DFT-LDA predicts that α-tungsten monoboride (-1% (001) biaxial strain) has an atomic volume of 10.0 A^3/atom. Experiment gives unstrained WB (I41/amd) a volume of 10.27 Å³/atom (diffraction). DFT (PBE) predicts that TiCo in Pm-3m (remark: not the ground state) has an atomic volume of 13.2 A^3/atom. WC predicts that Cd₅S₄Se in Cm has an atomic volume of 25.6 A^3/atom. DFT (PBE) gives NbTi₂N₃ in P-3m1 (-1.2% (0001) biaxial strain) an atomic volume of 9.9 A^3/atom. MACE-MPA-0 (machine-learned potential) predicts that Cu₃Ni₄Co₃ in P3m1 has an atomic volume of 11.2 A^3/atom. PET-OMAD-S (machine-learned potential) gives YAl2 in Fd-3m an atomic volume of 19.8 A^3/atom. PBE+D3(BJ) gives Bi4Se3Te3 in P2/m an atomic volume of 30.9 A^3/atom. LAK predicts that wurtzite indium phosphide in P6₃mc has an atomic volume of 26.7 A^3/atom. In experiments on InP (F-43m), the volume is 25.41 Å³/atom (diffraction). MACE-MPA-0 (machine-learned potential) predicts that SnCr₃O₈ in C2/m has an atomic volume of 10.7 A^3/atom. MS2 predicts that Be2LuN2Cl in P-6m2 has an atomic volume of 11.2 A^3/atom. DFT (PBEsol) predicts that NiCo₃Si₈ in C2/m (+1% (001) biaxial strain) has an atomic volume of 12.7 A^3/atom. DFT (r2SCAN) predicts that gamma-cesium tin bromide has an atomic volume of 37.4 A^3/atom.